Computed values

We ran r2SCAN+rVV10 on LiAlTe2 (I-42d) and found that its cell volume per atom is 30 Å³ per atom. When K<sub>2</sub>Hg<sub>3</sub>Se<sub>4</sub> (Ibam) is calculated with a fit to the RPA's screening (on r2SCAN's bands), the screening parameter is 1.18 Å⁻¹. When MgAsH (Ama2) is calculated with HSE06, the theoretical band gap E<sub>g</sub> is 2.5 eV. We ran r2SCAN+rVV10 on Sn<sub>2</sub>OF<sub>2</sub> (C2/m) and found that its E<sub>f</sub> is -2.0 eV atom⁻¹. Experiment gives MgNi2Sn (Fm-3m) a volume of 14.17 Å³/atom (diffraction). We ran PBE on L21 MgNi<sub>2</sub>Sn (compare: unasked) and found that its equilibrium volume V<sub>0</sub> (GGA-PBE) is 14.76 Å³ per atom and its ΔE<sub>f</sub> (PBE) is -0.267 eV atom⁻¹. When MgZn<sub>3</sub>Ti<sub>2</sub>O<sub>8</sub> (C2/m) is calculated with r2SCAN, the magnetization M is 0.0 μ_B/atom. We ran r2SCAN with independent particles and HSE06's gap, at long wavelengths on Ba<sub>2</sub>Cu<sub>2</sub>HgO<sub>4</sub> (C2/m) and found that its IPA birefringence Δn(0) in the static limit is 0.113 and its static refractive index in the independent-particle approximation is 2.08. When CuHgSCl (Pmma) is calculated with r2SCAN+D4, the smallest energy separation to the next band among states near the valence band maximum is 0.00 eV, the smallest principal effective mass of holes is 0.42 m_0, the largest principal effective mass of holes is 16.67 m_0, the energy separation between the highest and second-highest valence bands at the VBM k-point is 0.05 eV, the in-plane electron mass anisotropy m*<sub>max</sub>/m*<sub>min</sub> is 2.1 and the lightest in-plane electron effective mass is 0.31 m_0. When LuNi<sub>4</sub>P<sub>2</sub> (P4<sub>2</sub>/mnm) is calculated with r2SCAN, the α<sub>sol</sub> (flat surface) is 42 %, the −ε′/ε″ (633 nm) is 0.27, the reflectivity R(λ = 633 nm) is 53 %, the polarised reflectance contrast ΔR at 633 nm is 9 points, the second-largest principal plasma energy ħω_p as a fraction of the largest is 0.81 and the luminous transmittance in daylight (10 nm film) is 36 %. We ran r2SCAN+rVV10 on ThSnO<sub>3</sub> (P4/nmm) and found that its E<sub>f</sub> is -3.1 eV atom⁻¹. When Hf<sub>2</sub>SiO<sub>6</sub> (P312) is calculated with r2SCAN, the crystal density is 8.24 g/cm^3, the energy relative to competing phases is 233 meV per atom and the energy of cohesion is 7.16 eV atom⁻¹. When SrMn<sub>2</sub>N<sub>2</sub> (I4/mmm) is calculated with r2SCAN, the largest principal effective mass of holes is 1.29 m_0, the energy separation between the highest and second-highest valence bands at the VBM k-point is 0.14 eV, the closest approach in energy of the next band to the lowest conduction band in the vicinity of the CBM is 0.38 eV and the smallest energy separation to the next band among states near the valence band maximum is 0.00 eV. When LiBF<sub>4</sub> (Cmcm) is calculated with r2SCAN+rVV10, the total (electronic + ionic) dielectric constant is 5. We ran r2SCAN on LiCoGe (P4/nmm) and found that its E<sub>f</sub> is -0.2 eV atom⁻¹. We ran r2SCAN+rVV10 on BeP<sub>2</sub>O<sub>6</sub> (Cc) and found that its crystal density is 2.10 g/cm^3 and its energy of cohesion is 5.62 eV atom⁻¹. When SrPd (Cmcm) is calculated with r2SCAN, the E<sub>f</sub> is -0.6 eV atom⁻¹. We ran anisotropic Eliashberg theory in PBEsol on LaAu (Cmcm) and found that its critical temperature within the anisotropic Migdal–Eliashberg formalism is 0.0 K. When K<sub>2</sub>AuP (Cmcm) is calculated with r2SCAN+rVV10, the wavenumber of the lowest optical phonon at the Γ point is 49 cm⁻¹ and the maximum phonon frequency ω<sub>max</sub> at Γ (with NAC) is 324 cm⁻¹. When BaCoIO<sub>6</sub> (P312) is calculated with r2SCAN, of the electrons alone, at long wavelengths, the optical refractive index is 2.008 and the double refraction is 0.317. We ran r2SCAN+rVV10 on BiSbSe<sub>2</sub>S (R3m) and found that its total (electronic + ionic) dielectric constant is 84. When RbTaO3 (Pm-3m) is calculated with HSE06, the theoretical band gap E<sub>g</sub> is 3.5 eV. In experiments on AgReO4 (I41/a), the volume is 14.18 Å³/atom (297 K, diffraction). When AgReO<sub>4</sub> (Cmcm) is calculated with r2SCAN, the cell volume per atom is 17 Å³ per atom. We ran r2SCAN+D4 on HoOBr (P4/nmm) (remark: without LO-TO splitting) and found that its highest Γ-point phonon frequency is 566 cm⁻¹. We ran r2SCAN on ScSnH (P-6m2) and found that its r2SCAN electron-phonon resistivity at 300 K in the lowest-resistivity direction is 17.88 micro-ohm cm.